[DFT-r2SCAN] strontium calcium bismuth oxide Sr4CaBi2O2 (P4/mmm): volume = 28.2 Å³ per atom
[vdW-DF-cx] Cs2KHSe2O8 (C2/m): volume = 17.7 Å³ per atom
[PET-OMat-S (machine-learned potential)] Ga5Al3P2Sb6 (Pm): volume = 27.7 Å³ per atom
[DFT-HSE06] zirconium selenide ZrSe2 (Fd-3m): volume = 26.4 Å³ per atom
[r2SCAN+rVV10] Cr4W2GeSi (P4/mmm): volume = 13.1 Å³ per atom
[DFT-PBEsol] intermetallic Ca4Ga2Al (R-3m): volume = 26.9 Å³ per atom
[DFT-r2SCAN] TbHg (Pm-3m): volume = 25.6 Å³ per atom; vs experiment: volume = 25.12 Å³/atom (diffraction)
[DFT-r2SCAN] magnesium silver titanium selenide MgAg2TiSe4 (I-4): volume = 26.1 Å³ per atom
[rVV10] tungsten tin telluride WSnTe4 (P1): volume = 30.5 Å³ per atom
[DFT-r2SCAN] GeSi3 (Cmme): volume = 21.9 Å³ per atom
[MACE-MPA-0 (machine-learned potential)] Hf4CuZn (P4/mmm): volume = 19.3 Å³ per atom
[GAM] cesium potassium gold carbide Cs2KAu3C6 (C2/m): volume = 29.0 Å³ per atom